Simulation summary

Within HSE06+D3(BJ), triclinic C10H8Br2F2N2Pt [No. 2] (at 0.5 gigapascals) is found to have a calculated band-gap energy of 3.38 eV. Within DSH, Sc2Ge2O7 [C2/m] (at 9 GPa) is found to have a calculated band-gap energy of 7.98 eV. Within HISS, orthorhombic Pt7Rh2 [No. 69] is found to have a calculated band-gap energy of 0.00 eV. trigonal Cr2PdS6 [No. 162] (at 2 gigapascals) was studied in HSE, where its calculated band-gap energy equals 0.00 eV. Within HLE16, HfZrPdS6 [P1] (-1% biaxial strain in the (010) plane) is found to have a calculated band-gap energy of 1.10 eV. cubic Mo2O7Y2 [No. 227] (at 5 gigapascals) was studied in GGA-PBEsol, where its calculated band-gap energy equals 0.00 eV. tetragonal Nb3Ru [No. 123] was studied in r²SCAN+rVV10, where its calculated band-gap energy equals 0.00 eV. Within HSE12s, orthorhombic ordered CrSeCl0.5I0.5 [No. 25] (biaxial ε_∥ = +2%, (001) plane) is found to have a calculated band-gap energy of 1.13 eV. Within LDA+SOC, trigonal Bi2Li2Th [No. 164] (at 3 gigapascals) is found to have a calculated band-gap energy of 0.00 eV. Within HSE, orthorhombic Cl4Cu2Mg [No. 39] (at 1 gigapascals) is found to have a calculated band-gap energy of 2.97 eV. Within rev-vdW-DF2, trigonal ordered HfPtS1.5Se2.5 [No. 156] (uniaxially strained by -1% along [1-100]) (remark: doubtful: the gap is so narrow that the bands may be crossed or inverted) is found to have a calculated band-gap energy of 0.08 eV. SnSSe [P63mc] was studied in DD-RSH-CAM, where its calculated band-gap energy equals 1.56 eV. When SnSSe (alloy, P-3m1) is measured, the band gap is 1.59 eV (nanostructure, diffuse reflectance).